First-principles data

r2SCAN+rVV10 gives the (100) surface plane of Cs2CuMnCl6 (cesium copper manganese chloride) (I4/mmm) (film 10.8 angstroms in thickness) a magnetization M of 0.4 μB per atom. WC gives the (010) surface of WVO4 (Pbcn) (16.6 Å film) (remark: not the ground state) a magnetization M of 0.4 μB per atom. r²SCAN predicts that a slab cut parallel to the (11-20) plane of Rh-Co-Al compound Rh2CoAl (thickness ≈ 8 Å, Ni substituted for the outermost Al) has a magnetization M of 0.9 μB per atom. r²SCAN predicts that Mn2Ge (manganese germanide) (I4/mmm) has a magnetization M of 1.7 μB per atom. WC predicts that the Mn-Ir-Pt-Sn compound Mn2IrPtSn2 (P-4m2) (remark: doubtful) has a magnetization M of 1.2 μB per atom. Experiment gives MnPt0.5Ir0.5Sn (alloy, cubic half-Heusler, F-43m) a saturation moment per atom of 0.9267 μB (5 K, SQUID-VSM isothermal magnetisation). GGA-PBEsol gives the (10-10) surface plane of RbVBr3 (rubidium vanadium bromide) (P63/mmc) (film 6.3 angstroms in thickness) a magnetization M of 0.6 μB per atom. r²SCAN predicts that Cu4Ga3FeS8 (C2) has a magnetization M of 0.3 μB per atom. LDA gives the (101) surface of VO2 (I4/m) (8.1 Å film) a magnetization M of 0.3 μB per atom.